At the SevenNet-0 (machine-learned potential) level, FeIr3Nb4 (I4/mmm, no. 139) shows an incompressibility of 208 GPa.
According to SevenNet-0 (machine-learned potential), Ag3CoIn6Ni2 (Pm, no. 6) has an incompressibility of 81 GPa.
At the DFT (PBEsol) level, BiNb2SbTi2 (I4mm, no. 107) shows an incompressibility of 92 GPa.
According to DFT (PBEsol), CrN (I4/mmm) has an incompressibility of 272 GPa. In experiments on CrN (Pnma), the bulk modulus is 262 GPa (powder, 295 K, synchrotron XRD in a diamond-anvil cell).
According to DFT (r2SCAN), HfTiAsP (P63mc) has an incompressibility of 138 GPa.
According to DFT (PBEsol), C4MoSi2Ti (P3m1, no. 156) has an incompressibility of 205 GPa.
At the r²SCAN+D3(BJ) level, indium selenobromide (P63mc, no. 186) (remark: doubtful: the cell is unstable against strain in DFT) shows an incompressibility of 25 GPa.
At the DFT (r2SCAN) level, TaTi3C4 (Pm-3m) shows an incompressibility of 285 GPa.
According to EAM (force field), TiW2Mo4Al (R3m) (R3m order with 75% unlike pairs) has an incompressibility of 207 GPa.
At the MACE-MPA-0 (machine-learned potential) level, AgNiPd2Sn2 (P3m1, no. 156) shows an incompressibility of 103 GPa.
At the DFT (PBEsol) level, Ba2PbZn2 (C2/c, no. 15) shows an incompressibility of 30 GPa.
At the PET-MAD-S 1.6 (machine-learned potential) level, N8Y5Zr3 (R-3m, no. 166) shows an incompressibility of 175 GPa.
At the Stillinger-Weber (force field) level, Hg3Zn5S6Se2 (P3m1) shows an incompressibility of 80 GPa.
At the DFT (PBEsol) level, Ag8Ga (I4/mmm) (on the lattice of Ag8Pb) shows an incompressibility of 75 GPa.
According to DFT (PBEsol), NbNi6Ti5 (Immm, no. 71) has an incompressibility of 180 GPa.
According to DFT (PBEsol), In2MoWN6 (R3) has an incompressibility of 175 GPa.
At the PET-OMAD-S+D3(BJ) (machine-learned potential) level, C14H8O2 (P21/c) shows an incompressibility of 11 GPa.
At the MACE-MPA-0 (machine-learned potential) level, CdNa2Se4Sn (I-4, no. 82) (remark: doubtful: it relaxed to a cell whose proportions differ from the given one's by over 8%) shows an incompressibility of 27 GPa.
According to PET-MAD-S 1.6 (machine-learned potential), Rb2SrZn2S4 (C2/m) has an incompressibility of 25 GPa.
At the r²SCAN+rVV10 level, S4SnW (R3m, no. 160) shows an incompressibility of 47 GPa.
According to PET-OMAD-S (machine-learned potential), GeSe2SnY4 (P2/m, no. 10) has an incompressibility of 67 GPa.
According to hybrid DFT (HSE06), CoIr (Pm-3m, no. 221) (remark: not the ground state) has an incompressibility of 257 GPa.
According to MACE-MPA-0 (machine-learned potential), Al2Hf2Ni3Pt (P3m1, no. 156) has an incompressibility of 172 GPa.
According to N12, Heusler Ni2SnU has an incompressibility of 148 GPa.
At the DFT (PBEsol) level, La6Zn4CdSi (Cmmm) shows an incompressibility of 54 GPa.
At the WC level, germanium ditelluride (I-42d, no. 122) shows an incompressibility of 24 GPa.
At the PET-OMat-S (machine-learned potential) level, Cu5Ta (P-62m, no. 189) shows an incompressibility of 154 GPa.
According to PET-OMat-S (machine-learned potential), CsHMoO9P2 (P21/c, no. 14) has an incompressibility of 20 GPa.
According to hybrid DFT (HSE06), Au4Cd3Nb (P4/mmm, no. 123) (lattice parameters set to Mg3NbAu4 values) has an incompressibility of 146 GPa.
According to DFT (PBEsol), CdS4SiTl2 (I-42m, no. 121) has an incompressibility of 35 GPa.
At the PET-OMAD-S (machine-learned potential) level, CGeSn2 (P-6m2, no. 187) shows an incompressibility of 44 GPa.
At the DFT (PBEsol) level, As4Ni4Y3 (Immm, no. 71) shows an incompressibility of 126 GPa.